DFT results

Task: estimate the WC result for rock salt barium telluride (+2% isotropic strain within the (110) plane) (remark: doubtful).
Answer: CBM effective mass 0.36 m0

Q: What does GW (G0W0@PBEsol) give for w-boron nitride (+1.5% shear, axes [11-20] and [0001])?
A: The calculated Eg (direct) is 10.24 eV.
When BN (hexagonal (layered), P63/mmc) is measured, the smallest direct gap is 6.42 eV (film, 300 K, photocurrent excitation spectroscopy).

Q: What does PBEsol+D3 give for Rb4Cl3F (Pm-3m)?
A: The E_f is -2.38 eV atom⁻¹.

Task: estimate the SevenNet-0 (machine-learned potential) result for TiW2CN2 (P-6m2).
Answer: frequency of the lowest Γ-point optical mode (negative values denote imaginary frequencies) 82.78 cm^-1

Q: What does GGA-PBEsol give for In3BN4 (P-43m)?
A: The calculated density is 6.881 g/cm³, the average nearest-neighbour interatomic distance is 1.829 Å, the lattice parameter along the a axis is 4.630 Å, the mean separation ⟨d⟩ between boron and its 4 closest neighbors is 1.632 Å and the mean separation ⟨d⟩ between indium and its 4 closest neighbors is 2.158 Å.

Task: estimate the PET-OMat-S (machine-learned potential) result for Al3PAs2 (I-4m2).
Answer: frequency of the lowest Γ-point optical mode (negative values denote imaginary frequencies) 89.85 cm^-1, κl,avg (300 K) 45.30 W m-1 K-1, lattice thermal conductivity perpendicular to the c axis at 300 K 49.90 W m-1 K-1 and average lattice thermal conductivity of the isotopically pure crystal at 300 K 45.30 W m-1 K-1

Q: What does Tersoff (force field) give for diamond-cubic Ge (Fd-3m) (at 1.5 GPa)?
A: The cell volume per atom is 22.2 Å³ per atom.
Experimentally, Ge (Fd-3m) at ambient pressure has a volume of 22.63 Å³/atom (298 K, diffraction).

Q: What does GGA-PBEsol give for tantalum (Ta) (Im-3m) (-0.5% isotropic strain within the (001) plane)?
A: The average DOS within approximately ±0.2 eV of the Fermi level is 1.296 states/eV per atom, the average Fermi velocity is 6.164 10⁵ m/s, the Drude plasma energy ħω_p averaged over directions is 9.152 eV, the Drude ħω_p (ab-plane component) is 9.199 eV, the Drude plasma frequency for light polarized along c is 9.056 eV and the ρ0λ averaged over transport directions is 4.109 10⁻¹⁶ Ω m².
Measurements on unstrained Ta (Im-3m) find a plasma energy of 6.2 eV and a plasma energy of 7.2 eV (295 K, Drude fit).